Formula, Space group, System, Method, Remark, Result, experiment
Ti4CrMoCo2, P4/mmm, -, DFT-PBEsol, -, theoretical band gap 0.00 eV, -
La6Bi3PSe2, C2/m, -, DFT-r2SCAN, -, theoretical band gap 0.00 eV, -
SrIn2SnO6, R-3, +1% biaxial strain in the (0001) plane, MS1, -, theoretical Eg^dir 2.777 eV, -
RbScGaF7, Immm, -, evGW0@r2SCAN, -, median energy of optical excitations 18.82 eV, -
IrMn3Ag2, Pm, -, DFT-PBEsol, -, magnetic moment 0.56 μB per atom, -
Cs2PbF2Br4, C2/m, -, B3PW91, -, theoretical Eg^dir 2.747 eV, -
C16H22O8, P-1, at 3 GPa, GW (G0W0 from r2SCAN), -, theoretical band gap 5.12 eV, -
Zr6GaSi, P-6m2, -, vdW-DF3-opt2, -, DOS within ~0.2 eV of EF 0.654 states/eV per atom, -
Mn2Ga5, P4/mbm, "-4.5% biaxial strain in the (001) plane, other dimensions held", DFT-HSE06, -, magnetic moment 0.83 μB per atom, unstrained Mn2Ga5 (P4/mbm): saturation moment per atom 0.3871 μB (magnetisation measurement)
SrHfSn2O6, F-43m, -, TASK, doubtful, hole effective mass (harmonic mean over directions) 1.057 m₀, -
Rb3RhH6, Fm-3m, -, PET-MAD-S 1.6 (machine-learned potential), -, mean atomic volume 16.2 Å³ per atom, -
half-Heusler MgCuSb, -, +3% biaxial strain in the (001) plane, DFT-r2SCAN, -, mean atomic volume 20.4 Å³ per atom, unstrained MgCuSb (F-43m): volume 19.55 Å³/atom (diffraction)
Ag2UO4, I4/mmm, -, revTPSS, -, theoretical Eg^dir 1.371 eV, -
SbAs7O12, P1, -, DD-r2SCANH, -, theoretical Eg^dir 4.532 eV, -
GeHf4S7Se3, P3m1, -, rev-vdW-DF2, -, enthalpy of formation -1.35 eV/atom, -
Y2C electride, -, -0.75% biaxial strain in the (10-10) plane, BEEF-vdW, -, DOS within ~0.2 eV of EF 0.901 states/eV per atom; mean Fermi velocity ⟨vF⟩ 2.108 10⁵ m/s; strain-induced change in total energy 1.070 meV per atom; avg. in-plane stress (+ = tension) -1.009 GPa, -